DFT results

Ir₂SrSi₂ (I4/mmm) (ε_[100] = -3%, uniaxial) was studied in vdW-DF-C09, where its cell volume per atom equals 17.3 A^3/atom.
Within WC, rock-salt TiC is found to have a ΔE_f of -0.92 eV/atom. As measured, it has a formation enthalpy of -183.7 kJ/mol (298 K, composition close to stoichiometric).
Within HSE06, BiScS₃ (R3c) (under biaxial strain of -2% in the (0001) plane) is found to have a computed bandgap of 2.32 eV.
Within r²SCAN+SOC, Y2Pt2In (P4/mbm) (-1.5% biaxial strain in the (001) plane) (remark: doubtful) is found to have a density of electronic states g(E) within roughly 0.2 eV on either side of the Fermi level of 0.594 states/eV per atom and a total energy per atom referenced to zero strain of 4.502 meV atom⁻¹.
C15 LaFe2 (Fd-3m) was studied in PBEsol, where its magnetization M equals 1.12 μB per atom.
Within PBEsol, ThCr2Si2-type Ni₂BaAs₂ is found to have a density of electronic states g(E) within roughly 0.2 eV on either side of the Fermi level of 0.770 states/eV per atom.
LiYTi2O6 (R3) (on the lattice of LiScTi2O6) was studied in r2SCAN (remark: doubtful), where its conduction-band effective mass equals 2.28 m₀.
Sn₂V (Fddd) was studied in r2SCAN, where its density of electronic states g(E) within roughly 0.4 eV on either side of the Fermi level equals 0.644 states/eV per atom, its Hill shear modulus equals 55.89 GPa, its E_VRH equals 142.1 GPa, its ν_VRH equals 0.271, its longitudinal acoustic velocity (polycrystalline average) equals 4.735 km s⁻¹ and its v_t (polycrystal) equals 2.655 km s⁻¹.
Within HSE03, Y₅AsSe₄ (Immm) is found to have a computed bandgap of 0.00 eV.
LiAu₂Gd (Fm3̄m) was studied in TASK, where its density of electronic states g(E) within roughly 0.2 eV on either side of the Fermi level equals 0.462 states/eV per atom, its mean Fermi velocity ⟨v_F⟩ equals 6.867 10⁵ m/s, its near-E_F spin polarization equals 22.18 % and its largest on-site spin moment equals 6.992 μ_B.
Within PBEsol, Ag₅S₂Cl (C2/m) is found to have a conduction-band effective mass of 0.29 m₀.
CsBaHgBi (F-43m) (on the lattice of RbBaHgBi) was studied in TM, where its conduction-band effective mass equals 0.16 m₀.
Within vdW-DF-cx, NiAs-type ZrTe is found to have a cell volume per atom of 23.9 A^3/atom. Measurements on it find a volume of 22.75 Å³/atom (diffraction).
BiS2 (C2/m) (at 4 GPa) was studied in PBEsol, where its cell volume per atom equals 21.4 A^3/atom.
Within r2SCAN, SnIn₂Se (Amm2) (remark: doubtful) is found to have a density of electronic states g(E) within roughly 0.4 eV on either side of the Fermi level of 0.284 states/eV per atom.
Ca₂Cs₂PAs (I4̄m2) was studied in MACE-MPA-0 (machine-learned potential), where its Hill shear modulus equals 10.78 GPa, its E_VRH equals 27.64 GPa, its maximum phonon frequency at Γ (simulation cell) equals 243.2 cm-1, its ΔE relative to the P4mm configuration equals 0.092 meV atom⁻¹, its ν_VRH equals 0.281 and its longitudinal acoustic velocity (polycrystalline average) equals 3.166 km s⁻¹.